AlAm3O5 (I4/mcm) by r2SCAN meta-GGA => atomic volume 13.9 Å³ per atom
NiPd6Pt (P4/mmm) by r2SCAN meta-GGA => atomic volume 14.5 Å³ per atom
Ba2ZnBi2 (Cmc2_1) by r2SCAN+rVV10 => atomic volume 37.7 Å³ per atom; vs experiment: Ba2ZnBi2 (Ibam): volume 36.96 Å³/atom (200 K, diffraction)
ScMo2Al (P4mm) by r2SCAN meta-GGA => atomic volume 17.0 Å³ per atom
MgCoNiAl (F-43m) by r2SCAN meta-GGA => atomic volume 12.5 Å³ per atom
ordered La2Mg0.5Zn0.5 (P4/mmm) by r2SCAN meta-GGA => atomic volume 32.0 Å³ per atom
PdCrS2 (P63/mmc) by r2SCAN meta-GGA => atomic volume 16.3 Å³ per atom
KTa(PO4)2 (P-3) by r2SCAN meta-GGA => atomic volume 15.0 Å³ per atom
C14H20CuN4O12Zn (P-1) by r2SCAN+rVV10 => atomic volume 8.9 Å³ per atom
Na3Tl3CrO8 (R-3m) by r2SCAN meta-GGA => atomic volume 13.6 Å³ per atom
VHO (F-43m) by r2SCAN meta-GGA => atomic volume 8.2 Å³ per atom
Ba2GaAl4Ge3 (P-4m2) by r2SCAN meta-GGA => atomic volume 23.0 Å³ per atom
Sc2HfPt2 (P4/mbm) by r2SCAN meta-GGA => atomic volume 19.5 Å³ per atom
LaMgRhSn2 (P4/nmm) by r2SCAN meta-GGA => atomic volume 24.2 Å³ per atom
FeCo4Ir (P4/mmm) by r2SCAN meta-GGA => atomic volume 11.8 Å³ per atom
CuNiCoS4 (Imma) by r2SCAN meta-GGA => atomic volume 15.2 Å³ per atom